compound	space group	case	theory	remark	work function [eV]	measured
Pt3Ag2	-	thin film exposing the (0001) face, roughly 12 Å in thickness, outermost Pt sites occupied by Ni	r2SCAN meta-GGA	-	4.98	-
TaCo2B4	Immm	(001) surface, 18.5 Å film	HISS	-	5.49	-
SrMg2Ag4	-	thin film exposing the (100) face, thickness t ≈ 11 Å (ordered-cell indices), Pd substitution at the outermost Ag sites	GGA-PBEsol	-	4.12	-
ThCr2Si2-type TbFe2Ge2	I4/mmm	(100) surface, 5.9 Å film	HSEsol	-	4.14	-
Nb2CN	P63/mmc	(11-20) slab, d_slab = 7.8 Å	r2SCAN meta-GGA	-	3.58	-
Ta2CN	P-6m2	(11-20) slab, d_slab = 5.9 Å	optB88-vdW	-	4.66	-
BaRh2In	P63/mmc	(10-10) slab, d_slab = 4.0 Å	GGA-PBEsol	-	2.83	-
La6NO5	C2/m	(010) surface, 10.9 Å film	BEEF-vdW	-	2.85	-
B1 TaC	-	(001) slab, d_slab = 8.9 Å	rev-vdW-DF2	-	3.84	work function = 4.3 eV ((001) face, experiment quoted from Aizawa)
TiMoN2	P-3m1	(10-10) surface, 7.4 Å film	DFT-LDA	-	4.59	-
Mg4IrCu2	R-3m	(0001) slab, d_slab = 21.1 Å	r²SCAN+SOC	-	3.34	-
MgYPdAg	F-43m	(110) slab, d_slab = 21.6 Å	v2-sregTM	-	3.45	-
CaRh2B2	Fddd	(010) slab, d_slab = 4.6 Å	r2SCAN meta-GGA	-	4.20	-
La6CN2	P-1	(110) slab, d_slab = 12.4 Å	HISS	doubtful: the cells may differ in a second way, such as a distortion that only some of them made, so their differences needn't come from the stated change	2.59	-
V5RhPt4	P4/mmm	(110) slab, d_slab = 7.6 Å	vdW-DF3-opt1	-	5.01	-
RuIr3	R-3m	(11-20) slab, d_slab = 6.7 Å	DFT-LDA	-	4.51	-
ZrIn2Ga	I4/mmm	(100) surface, 4.1 Å film	mTASK	doubtful: the run may have ended in a false, metastable or unconverged electronic or spin state	3.40	-
Zr2GaC	R3m	(11-20) surface, 6.6 Å film	r²SCAN+SOC	-	2.70	-
Ac2SnAt2	-	As dopant on a Sn site in a sheet, substituted fraction x = 1/7	GGA-PBEsol	doubtful	4.02	-
Pt2Ni3	I4/mmm	(110) slab, d_slab = 5.7 Å	HSE06 hybrid DFT	doubtful: the cells may be in different spin or electronic states, so their differences needn't come from the stated change	4.92	-
PdZrSb2	-	thin film exposing the (100) face, thickness t ≈ 8 Å (ordered-cell indices), As substitution at the outermost Sb sites	DFT-LDA	-	4.52	-
GeSbTe3	-	P dopant on a Sb site in a sheet, substituted fraction x = 1/8	r2SCAN meta-GGA	-	4.97	-
HfPo	P63/mmc	(11-20) slab, d_slab = 5.6 Å	r2SCAN meta-GGA	-	3.65	-
La2Zn2In	P4/mbm	(100) surface, 14.4 Å film	r2SCAN meta-GGA	-	2.74	-
PtAu3	R-3m	(11-20) slab, d_slab = 5.7 Å	r²SCAN+SOC	-	4.99	-
SrAu6Si	R-3m	(10-10) slab, d_slab = 7.7 Å	GGA-PBEsol	-	4.37	-
MnCo5Ga4	P4/mmm	(110) slab, d_slab = 8.0 Å	BEEF-vdW	-	5.00	-
Ti6C2N	P42/mnm	(100) slab, d_slab = 9.9 Å	MS-PBEl	-	2.81	-
TlInSe	-	(100) film, about 11 Å thick (on the ordered crystal's own axes)	v2-sregTM	-	3.62	-
Co3Cu	-	thin film exposing the (11-20) face, approximately 7 Å thick, {110} in cubic notation, with silver replacing the outermost copper	HSE06 hybrid DFT	-	4.33	-
VCr5	Cmmm	(010) slab, d_slab = 18.0 Å	r2SCAN meta-GGA	-	4.86	-
MgY2Se3	-	(001) film, about 9 Å thick (on the ordered crystal's own axes), with Lu for the outermost Y	HISS	doubtful: this k-mesh is coarse for a metal	2.03	-